1. N5Sc3Y2 (#12): LDA volume 12.1 Å³ per atom
2. Ge2O8SiSn (#6), +1% biaxial strain parallel to (001), zero out-of-plane strain: HSE06@PBE computed smallest direct gap 3.304 eV
3. AlAs3In2 (#156): r²SCAN lowest optical phonon at the zone centre (negative if imaginary) 41.98 cm⁻¹
4. Bi6Se5Te (#156), +2% biaxial strain parallel to (0001), zero out-of-plane strain: PBE+D3(BJ) mean distance to the nearest neighbour 2.990 Å, shortest distance from Te to its first shell of neighbours 3.074 Å, longest distance from Te to its first shell of neighbours 3.074 Å
5. Ge2O6SnZr (#160), under biaxial strain of -1% in the (10-10) plane: GGA-PBEsol energy relative to the unstrained cell 1.586 meV/atom, mean in-plane stress, positive in tension -1.688 GPa
6. Pt2Se6Sn (#164), under biaxial strain of +2% in the (0001) plane: r²SCAN+D3(BJ) density of states within about 0.2 eV of the Fermi level 0.115 states/eV per atom, energy relative to the unstrained cell 8.797 meV/atom, mean in-plane stress, positive in tension 3.059 GPa
7. Al6CoNi5 (#10): GGA-PBE lattice constant a 6.433 Å, lattice constant b 2.897 Å, lattice constant c 8.152 Å, density 5.916 g/cm³, mean distance to the nearest neighbour 2.491 Å, β of the conventional cell 108.2 °
8. NbO6Sr2Ti (#87), under biaxial strain of +3% in the (001) plane: r²SCAN+rVV10 density of states within about 0.2 eV of the Fermi level 0.223 states/eV per atom
9. AgGaAl (R-3m): PET-OMat-S (machine-learned potential) elastic constant C44 7.83 GPa
10. As2AuTl (#123): r²SCAN volume 23.4 Å³ per atom
11. MgAl2N2 (R-3m): GGA-PBE density 3.078 g/cm³, mean distance to the nearest neighbour 2.018 Å, lattice constant a 3.028 Å, lattice constant c 21.66 Å, mean distance from the Al site to its 3 nearest neighbours 1.962 Å
12. GeSi (#156), ε = -1.5% along [1-100], all other strain components zero: GFN1-xTB (tight binding) energy relative to the unstrained cell 2.226 meV/atom, uniaxial stress, positive in tension -2.083 GPa
13. CoFe2Mn (#156): SCAN magnetic moment 2.50 μB per atom
14. wurtzite ZnSe (P63mc): GGA-PBEsol volume 22.5 Å³ per atom; vs experimental value: volume = 22.39 Å³/atom (diffraction)
15. YB2C2 (P4/mbm): GGA-PBEsol density of states within about 0.2 eV of the Fermi level 0.181 states/eV per atom
16. Pb4SSnTe4 (#160): rev-vdW-DF2 computed band gap 0.51 eV
17. HfMgO6PbZr (#82): MACE-MPA-0+D3(BJ) (machine-learned potential) formation energy -2.88 eV per atom
18. ClK: GGA-PBEsol formation energy -1.98 eV per atom; vs experimental value: formation enthalpy = -436.5 kJ/mol (298 K)
19. Ti3AlO6 (R3): SevenNet-l3i5 (machine-learned potential) bulk modulus 201 GPa
20. NbO2 (#225), at 6 GPa: LDA density of states within about 0.2 eV of the Fermi level 1.128 states/eV per atom, mean Fermi velocity 1.967 10⁵ m/s
21. IrRh (#123), under biaxial strain of -0.75% in the (001) plane: PET-OMAD-S (machine-learned potential) (remark: without LO-TO splitting) highest zone-center phonon 205 cm⁻¹
22. Ag2F6LiSc (#225), at 6 GPa: GGA-PBE Poisson's ratio (Hill average) 0.349, longitudinal speed of sound in a polycrystal 4.893 km/s, transverse speed of sound in a polycrystal 2.353 km/s, elastic Debye temperature 343.6 K
23. AsCu4Sb (#99), uniaxially strained by +1% along [100]: GGA-PBEsol lattice constant c 5.927 Å, density 8.386 g/cm³, mean distance to the nearest neighbour 2.503 Å, shortest distance from As to its first shell of neighbours 2.520 Å, longest distance from As to its first shell of neighbours 2.746 Å, mean transverse strain -0.297 %
24. Cs2MnS2 (#72), uniaxially strained by +2% along [001]: GGA-PBE longest distance from S to its first shell of neighbours 2.462 Å, mean transverse strain -0.588 %